First-principles data

hexagonal Co4 Sc1 Si1 (space group P-6m2, no. 187), +2.4% (0001) biaxial strain, out-of-plane dimension fixed | DFT (PBEsol) | net spin moment 0.7 μB/atom
hexagonal Mg7 Ti1 (space group P-6m2, no. 187) | DFT (PBE) | net spin moment 0.2 μB/atom
tetragonal Co2 Fe2 Ni1 Pt1 (space group P4mm, no. 99), +3.6% (001) biaxial strain, out-of-plane dimension fixed | DFT (PBE) | net spin moment 1.7 μB/atom
orthorhombic Fe3 Mn1 Ni2 Pt2 (space group Pmmm, no. 47) | RPBE | net spin moment 1.8 μB/atom
orthorhombic Co1 Fe1 Ni1 Pt1 (space group Pmmm, no. 47), +1.6% (001) biaxial strain, out-of-plane dimension fixed | PW91 | net spin moment 1.4 μB/atom [lab value: unstrained Co1 Fe1 Ni1 Pt1 (alloy, Fm-3m): saturation moment per atom = 1.452 μB (50 K, isothermal magnetization)]
Cr1 Nb1 Se4, 2D form, biaxial strain ε_∥ = +2.4% | PW91 | net spin moment 0.5 μB/atom
tetragonal Mn2 O10 Sb1 Sr5 (space group I4/mmm, no. 139) | DFT (r2SCAN) | net spin moment 0.4 μB/atom
ScZrVMn (space group Pmmm), +6.75% shear strain between [100] and [010] | PW91 (remark: not the ground state) | net spin moment 1.0 μB/atom
rhombohedral Ca1 Co2 F8 Na2 (space group R-3m, no. 166) | DFT (r2SCAN) | net spin moment 0.5 μB/atom
cubic Cs2 F6 Mo1 Na1 (space group Fm-3m, no. 225), +1.2% biaxial strain parallel to (111) | DFT (PBE) | net spin moment 0.3 μB/atom
VNbO4 (space group I-4m2), -1.5% uniaxial strain along [001] | DFT (PBE) | net spin moment 0.3 μB/atom
CoAg3 (space group Pmm2), +3% uniaxial strain along [100] | SCAN | net spin moment 0.5 μB/atom
orthorhombic O6 Ru1 Sr2 Zr1 (space group Pmm2, no. 25) | DFT (PBEsol) (remark: doubtful: the run may have ended in a false, metastable or unconverged electronic or spin state) | net spin moment 0.0 μB/atom
orthorhombic Co1 Li2 Ni1 O4 (space group Imma, no. 74), Imma starting geometry no. 1 | DFT (PBEsol) | net spin moment 0.1 μB/atom
orthorhombic Co1 H3 Zr1 (space group Cmcm, no. 63), magnetic moments reversed on every other (001) plane | DFT (LDA) | net spin moment 0.0 μB/atom
MoRu2Co (space group P4/mmm), on the lattice of NbRu2Co | DFT (PBE) | net spin moment 0.0 μB/atom
MnAl2O4 spinel (space group Fd-3m) | DFT (PBE) (remark: not the ground state) | net spin moment 0.7 μB/atom
orthorhombic Ba1 Fe3 Pb6 (space group Cmcm, no. 63) | DFT (PBE) | net spin moment 0.7 μB/atom
V3Mn3Sn2 (space group P-6m2), +1.6% biaxial strain in the (0001) plane | SCAN (remark: doubtful) | net spin moment 0.3 μB/atom
rhombohedral Al1 Bi2 Fe1 O6 (space group R3, no. 146), +2% biaxial strain parallel to (0001) | DFT (PBEsol) (remark: not the ground state) | net spin moment 0.5 μB/atom
hexagonal Al1 As3 Mn2 (space group P-6m2, no. 187) | DFT (PBE) | net spin moment 1.0 μB/atom
tetragonal Co1 Fe2 Pd5 (space group P4/mmm, no. 123), -0.75% biaxial strain parallel to (100) | DFT (PBEsol) | net spin moment 1.2 μB/atom
VNbSe4 (space group Cmmm), +1% biaxial strain in the (001) plane | DFT (PBE) | net spin moment 0.1 μB/atom
cubic Ag1 Cr4 In1 Se8 (space group F-43m, no. 216), -2.25% biaxial strain parallel to (111) | DFT (LDA) | net spin moment 0.8 μB/atom